First-principles data

Cs2HgCl4 (P21), +0.8% biaxial strain in the (010) plane by PBEsol+D3(BJ) (remark: doubtful: it relaxed to a cell whose proportions differ from the given one's by over 8%) → computed Eg^dir 2.804 eV
GeSi2C2Sn (Imm2), +1.5% biaxial strain in the (010) plane, other dimensions held by PET-OMat-S (machine-learned potential) → strain energy 6.289 meV/atom, mean in-plane stress (negative in compression) 4.175 GPa
Cs2TlGaF6 (Fm-3m) by DFT-PBE → K0 34 GPa
S3W (P4/mbm) by PET-MAD-S 1.6 (machine-learned potential) (remark: doubtful: it includes the strain energy of another functional's geometry) → enthalpy of formation -0.29 eV per atom
CsCl-type LiAu (Pm-3m) by PET-OMAD-S (machine-learned potential) → volume per atom 14.3 Å^3/atom
Ge2SbTa (R3m), (0001) plane strained biaxially by +3% by r²SCAN+rVV10 → electronic DOS in a window of about ±0.2 eV centered on the Fermi energy 0.512 states/eV per atom, avg. Fermi velocity vF 3.516 10⁵ m/s, strain energy 15.26 meV/atom, mean in-plane stress (negative in compression) 3.750 GPa
KS2Y (R-3m), (0001) plane strained biaxially by -3% by HSE06@PBE → computed bandgap 3.21 eV [lab value: KS2Y (R-3m): optical gap = 4.01 eV (at room temperature, from photoluminescence excitation spectra, on an Eu-doped single crystal)]
CHgOSn (R3m), sheared by +3.6% between the [1-100] and [0001] axes by WC (remark: without LO-TO splitting) → ω_max(Γ) 611 1/cm
T2-B2SiV5, uniaxial strain ∥ [110]: +2% by DFT-r2SCAN → electronic DOS in a window of about ±0.4 eV centered on the Fermi energy 0.439 states/eV per atom, strain energy 5.672 meV/atom, stress along the uniaxial loading direction (positive for tension) 8.099 GPa
OSn, nanosheet, +1.5% uniaxial strain along the shortest lattice vector by HSE06@PBE → computed Eg^dir 4.164 eV
Cd3HgSe4 (Pm) by HSE06@PBE → computed bandgap 1.01 eV
Co10Fe2Mn2NiPd (I4/mmm) by DFT-PBEsol → volume per atom 10.8 Å^3/atom
C2ScV (R-3m), (10-10) plane strained biaxially by -1.2% by DFT-PBE → a-axis lattice constant 3.077 Å, length of lattice vector c 15.23 Å, mass density 4.833 g/cm^3, mean nearest-neighbor separation 2.133 Å, minimum distance from V to its nearest neighbors 2.091 Å, largest V–ligand distance in the first coordination shell 2.111 Å
MoSi4Ti2W (Pmm2), (001) plane strained biaxially by -3% by DFT-PBE → electronic DOS in a window of about ±0.2 eV centered on the Fermi energy 0.477 states/eV per atom
Ta2W (I4/mmm) by DFT-PBE → electronic DOS in a window of about ±0.2 eV centered on the Fermi energy 0.939 states/eV per atom, avg. Fermi velocity vF 5.270 10⁵ m/s
HfO9Pb3Ti2 (P4mm) by PBEsol+U → hole effective mass mh* harmonically averaged over directions 0.594 mₑ
HfZr3O8 (Pmmm) by DFT-PBEsol → computed bandgap 3.33 eV
spinel Ga2O4Zn (Fd-3m) by MACE-MPA-0 (machine-learned potential) → enthalpy of formation -1.94 eV per atom
Ge2S3Sn (P3m1) by PBE0 (remark: doubtful: the step to a band edge, which was taken from another method's bands, may not hold here) → computed Eg^dir 0.516 eV
BrCdHO (P63mc) by GW (G₀W₀@PBE) → computed Eg^dir 3.252 eV
HgK2Te4Ti (I-42m), (001) plane strained biaxially by -4.5% by DFT-PBE (remark: without LO-TO splitting) → ω_max(Γ) 249 1/cm
LiNbS3 (R3c) by MACE-MPA-0+D3(BJ) (machine-learned potential) (remark: without LO-TO splitting) → ω_max(Γ) 423 1/cm
Hf4SnZr3 (Pmm2), uniaxial strain ∥ [010]: -1% by MACE-MPA-0 (machine-learned potential) → volume per atom 22.5 Å^3/atom
BFeV (P-62m) by MS2 (remark: doubtful) → total magnetic moment per atom 0.21 μB per atom